TaNiGeSi (Pmn21) by PBE (remark: doubtful: it includes the strain energy of another functional's geometry) -> ΔE_f -0.15 eV per atom
RbV3NbO9 (#31) by r²SCAN -> net magnetic moment μ 0.21 μB per atom
FeCoNi2 (#225) by r²SCAN -> net magnetic moment μ 1.58 μB per atom
InBAsSb (#160), 2 GPa by PBE -> density of states within about 0.2 eV of the Fermi energy 0.336 states/eV per atom, avg. Fermi velocity v_F 9.170 10⁵ m/s
ordered InSb0.75P0.25 (#215) by AM05 -> lowest ω_opt(Γ) (< 0 if imaginary) 45.13 cm^-1
WSnC2 (#156) by PBEsol -> ΔE_f 0.80 eV per atom
Sr2In2AlPb (#156), uniaxial strain ∥ [1-100]: +3.6% by PBEsol -> density of states within about 0.2 eV of the Fermi energy 0.538 states/eV per atom
ordered Si0.5Ge0.5 (#156), +2% strain along [0001], no Poisson relaxation by Tersoff (force field) -> strain energy E_s 4.530 meV/atom, uniaxial stress (tension positive) 3.369 GPa
Sr2BiNbO6 (#123) by PBEsol (remark: doubtful: it includes the strain energy of another functional's geometry) -> ΔE_f -2.35 eV per atom
T′-La2CuO4 by PW91 (remark: doubtful) -> density of states within about 0.2 eV of the Fermi energy 0.118 states/eV per atom
HfPtS2Se2 (P3m1), +1% uniaxial strain along [1-100] by PBE+D3(BJ) (remark: doubtful: the gap is so narrow that the bands may be inverted) -> CBM effective mass 0.49 m_0
wurtzite BAs (P63mc), -2.4% biaxial strain in the (0001) plane by HSE06@PBE -> theoretical smallest direct gap 3.375 eV; vs lab value: unstrained BAs (F-43m): smallest direct gap 4.12 eV (298 K, ellipsometry)
ZnSiN2 (#156), (0001)-plane biaxial strain: +1.2% by B3LYP -> theoretical electronic band gap 2.22 eV
Nb2C (#164), (0001)-plane biaxial strain: +2.4% by MACE-MPA-0 (machine-learned potential) -> strain energy E_s 20.46 meV/atom, average in-plane stress (σ_xx + σ_yy)/2 (tensile > 0) 9.271 GPa
LuSbAs (#5) by PBE -> density of states within about 0.4 eV of the Fermi energy 0.275 states/eV per atom
RuPBr (#187), 1.5 GPa by rVV10 -> a-axis length 3.436 angstrom, lattice parameter c 12.03 angstrom, ρ_calc 5.720 g/cm3, average nearest-neighbor distance 2.564 angstrom, d_min(Br–first shell) 2.725 angstrom, maximum distance from Br to its first-shell neighbors 2.725 angstrom
Cd3SSeTe (#9) by r2SCAN+rVV10 (remark: doubtful: it includes the strain energy of another functional's geometry) -> ΔE_f -0.66 eV per atom
NiAg2In (#156), 4 GPa by RPBE -> average volume per atom 17.5 Å³ per atom
TlIn3N4 (#156) by GFN1-xTB (tight binding) -> average volume per atom 17.4 Å³ per atom
beta-quartz SiO2, +2% biaxial (0001) strain at constant perpendicular cell length by PBEsol -> strain energy E_s 9.424 meV/atom, average in-plane stress (σ_xx + σ_yy)/2 (tensile > 0) 5.433 GPa
chalcopyrite BeSiN2, uniaxial strain ∥ [001]: +1.2% by PBE -> lowest ω_opt(Γ) (< 0 if imaginary) 433.2 cm^-1, direction-averaged optical dielectric constant 4.587, direction-averaged n(0) 2.142, refractive index difference n_e − n_o 0.016
TiMoN2 (P-3m1) by PBEsol -> average volume per atom 9.6 Å³ per atom
AlBAsSb (#160), (0001)-plane biaxial strain: +0.75% by PET-OMat-S (machine-learned potential) (remark: doubtful: it relaxed to a cell whose proportions differ from the given one's by over 8%) -> strain energy E_s 0.127 meV/atom, average in-plane stress (σ_xx + σ_yy)/2 (tensile > 0) 0.203 GPa
GaTa (#65) by PBE -> a-axis length 3.584 angstrom, lattice parameter b 4.424 angstrom, lattice parameter c 4.228 angstrom, ρ_calc 12.42 g/cm3, average nearest-neighbor distance 2.772 angstrom
cubic PbTiO3 (#221) by vdW-DF-C09 -> hole effective mass m_h* harmonically averaged over directions 0.423 m_0
HfW (Pm-3m) by r²SCAN -> average volume per atom 18.3 Å³ per atom
cubic GaP by r2SCAN+D3(BJ) -> average volume per atom 20.3 Å³ per atom; vs lab value: volume 20.24 Å³/atom (diffraction)
ordered Ge0.5Si2Sn0.5C2 (#156), +1.6% biaxial (11-20) strain at constant perpendicular cell length by LDA -> density of states within about 0.2 eV of the Fermi energy 0.147 states/eV per atom
ZrHfSi2 (Pmmn) by PET-OMAD-S (machine-learned potential) -> lowest ω_opt(Γ) (< 0 if imaginary) -112.3 cm^-1
In5AlN6 (P-4m2) by PBEsol -> theoretical electronic band gap 0.00 eV
ordered W0.5Mo0.5O3 (#99), (001)-plane biaxial strain: +1% by HSE06@PBE -> theoretical smallest direct gap 1.799 eV
cubic AlLaO3 by LDA (remark: doubtful) -> hole effective mass m_h* harmonically averaged over directions 0.830 m_0